BiCa3PAs2 (P-6m2, #187) by PBEsol => enthalpy of formation -0.48 eV atom⁻¹
Pb3CdSe4 (R-3m) by PET-OMat-S (machine-learned potential) => enthalpy of formation -0.54 eV atom⁻¹
lead germanide PbGe15 (P3m1, #156) by rSCAN (remark: doubtful: it includes the strain energy of another functional's geometry) => enthalpy of formation 0.08 eV atom⁻¹
HfSi6C7 (R3m, #160) by PBEsol (remark: doubtful: it includes the strain energy of another functional's geometry) => enthalpy of formation -0.16 eV atom⁻¹
lead titanium tin oxide Pb3Ti2SnO9 (Cm, #8) by MACE-MPA-0 (machine-learned potential) => enthalpy of formation -2.17 eV atom⁻¹
rubidium scandium ruthenium oxide RbScRu2O6 (I-42m, #121) by optB86b-vdW (remark: doubtful: it includes the strain energy of another functional's geometry) => enthalpy of formation -1.72 eV atom⁻¹
ε-gallium selenide by LDA => enthalpy of formation -0.57 eV atom⁻¹; vs lab value: formation enthalpy = -159 kJ/mol (298 K)
cobalt boride Co4B3 (C2/c, #15) by LDA (remark: doubtful: it includes the strain energy of another functional's geometry) => enthalpy of formation -0.36 eV atom⁻¹
Mg2GeSiO6 (R3, #146) by LDA (remark: doubtful: it includes the strain energy of another functional's geometry) => enthalpy of formation -2.81 eV atom⁻¹
Cu6AuSn intermetallic (P4/mmm, #123) by r2SCAN => enthalpy of formation 0.01 eV atom⁻¹
Al4GaAs3Sb2 (R3m, #160) by PBE (remark: doubtful: it includes the strain energy of another functional's geometry) => enthalpy of formation -0.31 eV atom⁻¹
RhIrNiAl (R3m) by PBE => enthalpy of formation -0.23 eV atom⁻¹